Simulation summary

r2SCAN meta-GGA gives PbCd2SeTe2 (P3m1) (at 2 GPa) a calculated band gap of 0.7 eV.

PET-OMat-S (machine-learned potential) predicts that V3Co (Pm-3n) has a volume of 13 Å³/atom.

GLLB-SC gives SO2 (sulfur(IV) oxide) (Aea2) a calculated smallest direct gap of 5.354 eV.

PBEsol+U gives CsMnBr3 (cesium manganese tribromide) (P63/mmc) (+2% biaxial strain in the (0001) plane, other dimensions held) (remark: not the ground state; doubtful) a hole mass (harmonic mean over directions) of 1.016 m_e.

DFT-LDA gives Mn2AlB2 MAB phase (Cmmm) (spins up-up-down) (remark: doubtful) a volume of 9 Å³/atom. In the lab, Mn2AlB2 (Cmmm) shows a volume of 9.35 Å³/atom (diffraction).

GFN1-xTB (tight binding) predicts that SnSi5N8 (I-4) (remark: doubtful) has a hole mass (harmonic mean over directions) of 2.126 m_e.

DFT (PBEsol) gives AgNa2VSe4 (I-42m) a hole mass (harmonic mean over directions) of 0.588 m_e.

evGW@r2SCAN gives InGaSSe (R3m) (-0.8% biaxial strain in the (0001) plane) a calculated smallest direct gap of 2.087 eV.